Simulation summary

monoclinic BiSbSTe₂ [Pm, #6], +1.5% biaxial strain in the (001) plane
functional: B3LYP
calculated VBM–CBM gap: 0.90 eV

FeIr6Pt [P4/mmm]
functional: PBE
average volume per atom: 14.3 A^3/atom

rhombohedral SrSc₂NbO₆ [R32, #155]
functional: MACE-MPA-0 (machine-learned potential)
average volume per atom: 13.1 A^3/atom

tetragonal In₂S₂Te [I4/mmm, #139]
functional: rSCAN
DOS near E_F (about ±0.2 eV): 0.817 states/eV per atom

wurtzite AlP
functional: GW (G0W0@PBE)
calculated smallest direct gap: 3.334 eV
measured: AlP (F-43m): smallest direct gap = 3.62 eV (experimental value from Madelung's handbook)

orthorhombic InGaB₂N₄ [Amm2, #38]
functional: PBE0@PBE
calculated smallest direct gap: 3.803 eV

monoclinic Ga₆PAs₅ [Cm, #8]
functional: r²SCAN+D3(BJ)
direction-averaged hole mass m_h (harmonic mean): 0.117 m0

GeS [F-43m]
functional: rVV10
DOS near E_F (about ±0.4 eV): 0.189 states/eV per atom
energy relative to the rock-salt phase: 268.0 meV atom⁻¹

tetragonal MgSnS₂ [P4/nmm, #129], at 2 GPa
functional: r²SCAN+rVV10
CBM effective mass: 0.72 m0

tetragonal EuNi₉Sn₂ [P4/mbm, #127]
functional: PBE+U
heat of formation: -0.15 eV per atom

orthorhombic MgZnO₂ [Pmma, #51], +1% biaxial strain in the (100) plane
functional: PBE+D3(BJ)
unit-cell parameter a: 4.278 angstrom
unit-cell parameter b: 3.525 angstrom
lattice constant c: 6.066 angstrom
mass density: 4.418 g/cm3
avg. NN distance r_NN: 2.021 angstrom
minimum first-shell distance around O: 2.013 angstrom

tetragonal NiAg₃ [P4/mmm, #123]
functional: PBEsol
unit-cell parameter a: 2.817 angstrom
lattice constant c: 7.563 angstrom
mass density: 10.58 g/cm3
avg. NN distance r_NN: 2.677 angstrom
minimum first-shell distance around Ni: 2.631 angstrom
maximum first-shell Ni–neighbour separation r_max: 2.817 angstrom

orthorhombic Sc₂PBr [Ima2, #46], on the lattice of In2PBr
functional: PBEsol
avg. NN distance r_NN: 2.585 angstrom
mean first-shell distance at the Sc site: 3.207 angstrom

trigonal Nb₃RuN₄ [P3m1, #156], -0.75% biaxial strain in the (0001) plane
functional: PBEsol
DOS near E_F (about ±0.2 eV): 0.421 states/eV per atom
strain-induced change in total energy: 1.677 meV atom⁻¹
average in-plane stress (tensile positive): -3.248 GPa

tetragonal HfZrS₄ [P4̄m2, #115]
functional: PET-OMat-S (machine-learned potential)
heat of formation: -1.33 eV per atom

NaLaTi2O6 [Amm2]
functional: PBE
CBM effective mass: 0.85 m0

tetragonal Hf₂GeSiO₈ [I4̄, #82], +1.6% biaxial strain in the (001) plane
functional: PBEsol
remark: doubtful
strain-induced change in total energy: 7.597 meV atom⁻¹

monoclinic Mn₅Ga₃Al₂ [C2/m, #12]
functional: PBE
unit-cell parameter a: 8.201 angstrom
unit-cell parameter b: 3.834 angstrom
lattice constant c: 8.483 angstrom
mass density: 6.703 g/cm3
avg. NN distance r_NN: 2.627 angstrom
cell angle beta (conventional cell): 92.59 deg

tetragonal NaMn₂InSe₄ [I4̄2m, #121]
functional: optB88-vdW
net magnetic moment μ: 0.00 Bohr magnetons per atom

Mg2Cd3O5 [Imm2], on the lattice of Mg2Zn3O5
functional: r2SCAN
CBM effective mass: 0.25 m0

Na2Cd3Te4 [P-43m]
functional: LDA
calculated VBM–CBM gap: 0.90 eV

cubic AgCuCoSn [F4̄3m, #216]
functional: LDA
DOS near E_F (about ±0.2 eV): 0.708 states/eV per atom
mean magnitude of the group velocity on the Fermi surface: 4.723 10⁵ m/s
max. atomic spin moment m_s: 0.000 μB

rhombohedral Cd₂GeSiO₆ [R3, #146], +0.8% uniaxial strain along [0001]
functional: PBEsol
calculated smallest direct gap: 2.124 eV

orthorhombic Li₂TaNbO₆ [Amm2, #38], +0.75% biaxial strain in the (100) plane
functional: PBEsol
average volume per atom: 14.1 A^3/atom

WMo2S6 [Cm], +1.5% uniaxial strain along [010]
functional: GFN1-xTB (tight binding)
calculated VBM–CBM gap: 1.21 eV

WSe3 [P4/nmm]
functional: PET-MAD-S 1.6 (machine-learned potential)
lowest ω_opt(Γ) (< 0 if imaginary): -41.26 cm-1

tetragonal ScVZn₂ [P4/mmm, #123], spins alternating (001) planes
functional: PBEsol
calculated VBM–CBM gap: 0.00 eV

orthorhombic GaAl₂B₃N₆ [Amm2, #38]
functional: HSE06@PBE
calculated smallest direct gap: 4.561 eV

tetragonal Sr₂H₂ClBr [P4mm, #99], +1.6% uniaxial strain along [100]
functional: PET-MAD-S 1.6+D3(BJ) (machine-learned potential)
strain-induced change in total energy: 0.884 meV atom⁻¹
uniaxial stress (tension positive): 0.884 GPa

orthorhombic InAuO [Cmme, #67]
functional: PBE
remark: doubtful
heat of formation: -0.27 eV per atom

monoclinic RuRhAl₂ [P2/m, #10], P4/mmm order
functional: LDA
remark: doubtful: it includes the strain energy of another functional's geometry
relative energy E_rel (reference: Pm ordering): 4.259 meV atom⁻¹

orthorhombic B₄AlP₄As [Imm2, #44]
functional: MACE-MPA-0 (machine-learned potential)
lowest ω_opt(Γ) (< 0 if imaginary): 104.3 cm-1